{"compound": "half-Heusler TiNiSn", "space_group": "F-43m", "experimental value": "a = 5.935 Å (X-ray powder diffraction)", "method": "DFT-r2SCAN", "cell length a [Å]": 5.915}
{"compound": "K2CuNbS4", "space_group": "Fddd", "method": "HSEsol", "calculated band gap Eg [eV]": 3.02}
{"compound": "Hg7InS6Cl5", "space_group": "P-1", "method": "revTPSS", "calculated minimum direct band gap [eV]": 1.74}
{"compound": "Sc5Pb3", "space_group": "P63/mcm", "experimental value": "formation enthalpy -490.4 kJ/mol (high-temperature direct synthesis calorimetry)", "method": "r²SCAN+D3", "formation energy per atom [eV atom⁻¹]": -0.62}
{"compound": "dimorphite (tetraarsenic trisulfide)", "space_group": "Pnma", "experimental value": "bulk modulus 17 GPa (dimorphite, static compression)", "method": "rVV10", "K0 [GPa]": 14}
{"compound": "BeAlSiO4(OH)", "space_group": "P21/c", "experimental value": "c = 4.633 Å (euclase, monoclinic, single crystal, 300 K, P21/a setting, single-crystal XRD, on the paper's own axes)", "method": "RPBE", "cell length a [Å]": 4.724, "unit cell dimension b [Å]": 14.631, "lattice constant c [Å]": 4.867, "angle β between lattice vectors a and c [degrees]": 100.50}
{"compound": "CrF3", "space_group": "R-3c", "experimental value": "formation enthalpy -1112 kJ/mol (298 K)", "method": "r²SCAN0", "formation energy per atom [eV atom⁻¹]": -3.34}
{"compound": "thorium oxide selenide", "space_group": "P4/nmm", "experimental value": "volume 19.10 Å³/atom (diffraction)", "method": "r²SCAN0", "volume per atom [Å^3/atom]": 19.0}
{"compound": "chalcopyrite zinc tin diarsenide", "experimental value": "volume 25.04 Å³/atom (diffraction)", "method": "DFT-r2SCAN", "volume per atom [Å^3/atom]": 25.3}
{"compound": "BiTeI", "space_group": "P3m1", "method": "r²SCAN+D3", "remark": "of the electrons alone, at long wavelengths", "real part of the refractive index": 3.22, "double refraction": 0.781}
{"compound": "3C-gallium monophosphide", "system": "structure relaxed at the r²SCAN level", "experimental value": "smallest direct gap 2.78 eV (298 K, at zone centre)", "method": "G0W0 from r²SCAN", "calculated minimum direct band gap [eV]": 2.91}
{"compound": "diiron arsenide", "space_group": "P4/nmm", "experimental value": "ordered moment 1.28 μB (for Fe, 290 K, Fe I site)", "method": "rev-vdW-DF2", "m_spin(Fe) [Bohr magnetons]": 2.13}
{"compound": "spinel CdCr2O4", "space_group": "Fd-3m", "method": "revPBE", "remark": "the highest polar mode's", "Γ-point TO mode frequency [1/cm]": 544}
{"compound": "ZnCo2O4", "space_group": "Fd-3m", "experimental value": "ZnCo2O4 (Fd-3m): band gap 1.3 eV (film, x-ray photoemission and absorption with optical spectroscopy)", "method": "vdW-DF3-opt2", "calculated band gap Eg [eV]": 0.80}
{"compound": "cubic rubidium tetrahydridoborate", "space_group": "F-43m", "method": "optB86b-vdW", "volume per atom [Å^3/atom]": 13.6}
{"compound": "Li2Mo2O5(SeO3)2", "space_group": "Pmn21", "system": "structure relaxed at the r²SCAN level", "method": "G0W0 from r²SCAN, plus r²SCAN's shift by spin-orbit coupling", "calculated minimum direct band gap [eV]": 4.68}
{"compound": "σ-Ta2Al", "experimental value": "formation enthalpy -34.2 kJ/mol, or -0.118 eV/atom (298 K, Knudsen effusion mass spectrometry)", "method": "B3LYP", "formation energy per atom [eV atom⁻¹]": -0.32}
{"compound": "KI", "space_group": "Fm-3m", "system": "on the r2SCAN+rVV10 structure", "experimental value": "band gap 6.3 eV (direct)", "method": "G0W0 from r²SCAN", "calculated band gap Eg [eV]": 6.64}
{"compound": "Y-124", "space_group": "Cmmm", "experimental value": "a = 3.842, c = 27.235 Å (orthorhombic Y124, Ammm, ceramic, Ammm setting, X-ray diffraction, on the paper's own axes)", "method": "DFT-HSE06", "cell length a [Å]": 3.851, "unit cell dimension b [Å]": 27.531, "lattice constant c [Å]": 3.859}
{"compound": "layered perovskite SRO214", "space_group": "I4/mmm", "experimental value": "Debye temperature 465 K (300 K, from elastic constants by resonant ultrasound spectroscopy)", "method": "DFT (LDA)", "longitudinal velocity of sound [km/s]": 6.52, "shear wave velocity [km/s]": 3.44, "Debye temperature [K]": 485}
{"compound": "BaGa2Ge2O8", "space_group": "P21/c", "method": "DFT (LDA)", "remark": "of the electrons alone, at long wavelengths", "real part of the refractive index": 1.76, "double refraction": 0.0248}
{"compound": "TiCl4", "space_group": "P21/c", "experimental value": "volume 29.62 Å³/atom (150 K, diffraction)", "method": "optB88-vdW", "volume per atom [Å^3/atom]": 28.9}
{"compound": "AuIn2", "space_group": "Fm-3m", "experimental value": "Debye temperature 187 K (CaF2 type, calorimetric, extrapolated to 0 K)", "method": "LAK", "longitudinal velocity of sound [km/s]": 2.67, "shear wave velocity [km/s]": 1.41, "Debye temperature [K]": 159}
{"compound": "EuMg2Sb2", "space_group": "P-3m1", "method": "HSE06, corrected for spin-orbit coupling", "formation energy per atom [eV atom⁻¹]": -0.89}